Calculated properties

diffusion Monte Carlo on cohesion (with LDA's fixed nodes) run on Mg3B6C8 [P21/c] finished: DMC cohesive energy = 6.14 eV/atom
diffusion Monte Carlo on cohesion (with LDA's fixed nodes) run on Cs2SiF6 [Fm-3m] finished: DMC cohesive energy = 4.72 eV/atom
diffusion Monte Carlo on cohesion (with LDA's fixed nodes) run on CsAlSe2 [C2/c] finished: DMC cohesive energy = 3.79 eV/atom
diffusion Monte Carlo on cohesion (with LDA's fixed nodes) run on ilmenite NaSbO3 [R-3] finished: DMC cohesive energy = 4.30 eV/atom
diffusion Monte Carlo on cohesion (with LDA's fixed nodes) run on MgBe2H6 [C2/c] finished: DMC cohesive energy = 2.64 eV/atom
diffusion Monte Carlo on cohesion (with LDA's fixed nodes) run on chalcopyrite MgSiAs2 finished: DMC cohesive energy = 3.42 eV/atom
diffusion Monte Carlo on cohesion (with LDA's fixed nodes) run on CaBe4CN2 [Amm2] finished: DMC cohesive energy = 4.94 eV/atom
diffusion Monte Carlo on cohesion (with LDA's fixed nodes) run on Si2B11P [Cmc21] finished: DMC cohesive energy = 5.74 eV/atom
diffusion Monte Carlo on cohesion (with LDA's fixed nodes) run on Y2Zr5O13 [P1] finished: DMC cohesive energy = 7.58 eV/atom
diffusion Monte Carlo on cohesion (with LDA's fixed nodes) run on BP3O6N2 [C2] finished: DMC cohesive energy = 5.41 eV/atom
diffusion Monte Carlo on cohesion (with LDA's fixed nodes) run on BaAl2O(BO3)2 [R32] finished: DMC cohesive energy = 6.44 eV/atom
diffusion Monte Carlo on cohesion (with LDA's fixed nodes) run on mazorite (Ba3(PO4)2) finished: DMC cohesive energy = 5.87 eV/atom
diffusion Monte Carlo on cohesion (with LDA's fixed nodes) run on LiAlB4C4 [P21/c] finished: DMC cohesive energy = 6.13 eV/atom
diffusion Monte Carlo on cohesion (with LDA's fixed nodes) run on Mg3(BO3)2 [Pnnm] finished: DMC cohesive energy = 5.94 eV/atom
diffusion Monte Carlo on cohesion (with LDA's fixed nodes) run on CaSiN2 [I-42d] finished: DMC cohesive energy = 5.48 eV/atom
diffusion Monte Carlo on cohesion (with LDA's fixed nodes) run on PBr5 [P4/nmm] finished: DMC cohesive energy = 2.01 eV/atom
diffusion Monte Carlo on cohesion (with LDA's fixed nodes) run on Ca10Al6Si13N30 [P1] finished: DMC cohesive energy = 5.58 eV/atom
diffusion Monte Carlo on cohesion (with LDA's fixed nodes) run on Be3SiS5 [P63mc] finished: DMC cohesive energy = 4.11 eV/atom
diffusion Monte Carlo on cohesion (with LDA's fixed nodes) run on CaMg(BO3)F [Pnma] finished: DMC cohesive energy = 5.86 eV/atom
diffusion Monte Carlo on cohesion (with LDA's fixed nodes) run on Be4SiN4 [Cm] finished: DMC cohesive energy = 5.44 eV/atom
diffusion Monte Carlo on cohesion (with LDA's fixed nodes) run on B1 BaSe finished: DMC cohesive energy = 4.64 eV/atom; vs lab value: cohesive energy = 800 kJ/mol, or 4.15 eV per atom (heats of formation)
diffusion Monte Carlo on cohesion (with LDA's fixed nodes) run on SrI2 [P-3m1] finished: DMC cohesive energy = 3.46 eV/atom; vs lab value: SrI2 (Pbca): cohesive energy = 234.3 kcal/mol (298 K)
diffusion Monte Carlo on cohesion (with LDA's fixed nodes) run on Ba2PI [R-3m] finished: DMC cohesive energy = 3.88 eV/atom
diffusion Monte Carlo on cohesion (with LDA's fixed nodes) run on zinc-blende AlP finished: DMC cohesive energy = 4.20 eV/atom; vs lab value: cohesive energy = 4.31 eV per atom (with the zero-point energy taken out)
diffusion Monte Carlo on cohesion (with LDA's fixed nodes) run on NiAs-type MgS [P63/mmc] finished: DMC cohesive energy = 3.90 eV/atom; vs lab value: MgS (Fm-3m): cohesive energy = 739 kJ/mol, or 3.83 eV per atom (heats of formation)
diffusion Monte Carlo on cohesion (with LDA's fixed nodes) run on YSc(BO3)2 [R-3] finished: DMC cohesive energy = 7.10 eV/atom
diffusion Monte Carlo on cohesion (with LDA's fixed nodes) run on wurtzite-derived Mg2SbN3 [Cmc21] finished: DMC cohesive energy = 3.96 eV/atom
diffusion Monte Carlo on cohesion (with LDA's fixed nodes) run on CaY2O4 [Fd-3m] finished: DMC cohesive energy = 6.74 eV/atom
diffusion Monte Carlo on cohesion (with LDA's fixed nodes) run on Si2OF6 [R-3] finished: DMC cohesive energy = 5.35 eV/atom
diffusion Monte Carlo on cohesion (with LDA's fixed nodes) run on Ca2BN2H [Pnma] finished: DMC cohesive energy = 4.81 eV/atom
diffusion Monte Carlo on cohesion (with LDA's fixed nodes) run on LiBC [P63/mmc] finished: DMC cohesive energy = 5.53 eV/atom
diffusion Monte Carlo on cohesion (with LDA's fixed nodes) run on TeSe2 [C2] finished: DMC cohesive energy = 2.44 eV/atom